First-principles data

Task: estimate the TPSS result for potassium sodium oxide (KNaO) (P4/nmm, No. 129).
Answer: calculated band gap 2.42 eV

Task: estimate the GW (G₀W₀@HSE06) result for gallium antimonide (GaSb) (P42/mnm, No. 136).
Answer: calculated band gap 0.75 eV
When GaSb (zinc blende, F-43m) is measured, the band gap is 0.81 eV (0 K, temperature-dependent photoluminescence).

Task: estimate the EV93 result for thortveitite-type Sc2Si2O7 (at p = 6 GPa).
Answer: calculated band gap 4.72 eV

Task: estimate the r2SCAN meta-GGA result for GaAlB2N4 (R3m) (-0.5% biaxial strain in the (0001) plane).
Answer: calculated band gap 3.18 eV

Q: What does HISS give for rhombohedral BaTiO3 ((11-20) plane strained biaxially by +1.6%, remaining dimensions unchanged)?
A: The calculated band gap is 4.84 eV.
In the lab, unstrained BaTiO3 (tetragonal perovskite) shows a band gap of 3.2 eV (approximate value).

Task: estimate the LDA+U result for barium zinc antimonide (Ba3Zn2Sb4) (C2/m, No. 12).
Answer: calculated band gap 0.00 eV

Task: estimate the HSE06 hybrid DFT result for strontium calcium telluride (SrCa5Te6) (C2/m, No. 12).
Answer: calculated band gap 2.36 eV

Q: What does DFT (PBEsol) give for CdZnGe2As4 (I-4, No. 82)?
A: The calculated band gap is 0.00 eV.

Q: What does DD-r²SCANH give for TlHSnF6 (P1, No. 1)?
A: The calculated band gap is 7.75 eV.

Task: estimate the r2SCAN meta-GGA result for In3AlN2As2 (C2, No. 5).
Answer: calculated band gap 0.18 eV

Q: What does r2SCAN meta-GGA give for mercury lead selenide (HgPbSe2) (P-4m2, No. 115)?
A: The calculated band gap is 0.38 eV.

Task: estimate the HSEsol result for scandium yttrium gallium oxide (Sc6YGaO12) (R-3, No. 148).
Answer: calculated band gap 6.09 eV

Q: What does HSE06 hybrid DFT give for Sr4Ga6O12Te (I-43m) (on the lattice of Sr4Al6O12Te)?
A: The calculated band gap is 3.50 eV.

Task: estimate the HLE16 result for Rb2NbSeCl5 (I4mm, No. 107) (at p = 6 GPa).
Answer: calculated band gap 1.44 eV

Q: What does HSE06 hybrid DFT give for the Hf-Bi compound Hf3Bi (Pm-3n, No. 223)?
A: The calculated band gap is 0.00 eV.

Task: estimate the HSE06 hybrid DFT result for TiMoGe2Si2 (Amm2, No. 38).
Answer: calculated band gap 0.00 eV

Task: estimate the HSE06 hybrid DFT result for sodium cadmium gallium oxide (NaCd2GaO4) (I-42m, No. 121).
Answer: calculated band gap 2.48 eV

Task: estimate the HSE06 hybrid DFT result for calcium telluride (CaTe) (P63/mmc, No. 194).
Answer: calculated band gap 2.82 eV
In the lab, CaTe (Fm-3m) shows an optical gap of 4.1 eV.

Task: estimate the HSE06 hybrid DFT result for the Sc-Pt-Ag compound ScPt2Ag (I4/mmm, No. 139) (in the ScPt2Zn lattice).
Answer: calculated band gap 0.00 eV

Task: estimate the DFT (PBEsol) result for the Hf-Rh-Ag-Au compound Hf8Rh2AgAu (I4/mmm, No. 139) (biaxially strained by -1% in the (110) plane).
Answer: calculated band gap 0.00 eV

Task: estimate the r2SCAN meta-GGA result for SiSe2 (P63mc).
Answer: calculated band gap 0.59 eV
In the lab, SiSe2 (phase not stated) shows a band gap of 2.4 eV.

Q: What does r2SCAN meta-GGA give for ordered Sc0.75Al0.25N (Cmmm, No. 65)?
A: The calculated band gap is 0.67 eV.

Task: estimate the r²SCAN+SOC result for wolframite-type ScNbO4 (P2/c) (-1% uniaxial strain along [001]).
Answer: calculated band gap 4.00 eV
Experimentally, unstrained ScNbO4 (monoclinic wolframite-type, P2/c) has a band gap of 4.8 eV (powder, UV-vis diffuse reflectance).

Task: estimate the DFT-LDA result for Cd4Zn2Se2Te3S (P1) (+2% biaxial strain in the (100) plane, other dimensions held).
Answer: calculated band gap 0.39 eV